Computed values

SevenNet-l3i5 (machine-learned potential) predicts that monoclinic CsK3Au2Sb2 (Pm, No. 6) (remark: doubtful: it relaxed to a cell whose proportions differ from the given one's by over 8%) has a formation energy per atom of -0.54 eV/atom.

optB88-vdW predicts that rhombohedral CdIn2GeO6 (R-3, No. 148) (remark: doubtful: it includes the strain energy of another functional's geometry) has a formation energy per atom of -1.62 eV/atom.

MS1 predicts that rhombohedral Ag2PbCdCl6 (R3, No. 146) has a formation energy per atom of -0.82 eV/atom.

As measured, ZnO (P63mc) has a volume of 11.80 Å³/atom (diffraction). vdW-DF-C09 predicts that rock-salt zinc oxide (Fm-3m, No. 225) has an atomic volume of 9.8 Å³ per atom.

HSE06+D3 gives trigonal MoCl6 (P-31m, No. 162) a computed band gap of 1.98 eV.

GW (G0W0 from PBEsol) gives Sr2Zn3CdO6 (C2) (on the lattice of Ba2Zn3CdO6) a computed lowest direct band-gap energy E_dir of 1.854 eV.

r2SCAN gives Z-phase NbCrN (+2% [001] uniaxial strain) (remark: without LO-TO splitting) a highest Γ-point phonon frequency of 571 cm-1.

r2SCAN gives cubic ZrIrCoAl (F-43m, No. 216) (biaxial ε∥ = +1.2%, (001) plane) (remark: without LO-TO splitting) a highest Γ-point phonon frequency of 292 cm-1.